* B₅NP₄ [Cm, #8], -1% axial strain in the [010] direction: GFN1-xTB (tight binding) atomic volume 10.5 Å^3/atom
* Pb [Fm-3m], at 3 GPa: MEAM (force field) atomic volume 28.6 Å^3/atom [lab value: Pb (Fm-3m) at ambient pressure: volume = 30.32 Å³/atom (diffraction)]
* TiMo₂N₃ [P3̄m1, #164]: RPBE DOS within ~0.4 eV of E_F 0.402 states/eV per atom
* Ga₂STe₂ [R3m, #160]: PBE+D3(BJ) density ρ 5.993 g/cc, mean NN distance 2.634 Å, lattice parameter a 3.802 Å, unit-cell edge length c 28.33 Å, Ga-site bond distance averaged over the first neighbor shell 2.675 Å